DFT results

α-quartz germanium dioxide by r2SCAN → volume 13.6 Å³ per atom [measured: volume 13.54 Å³/atom (298 K, diffraction)]
Ga2RuMg (P2_1/c) by PET-OMat-S (machine-learned potential) → volume 16.9 Å³ per atom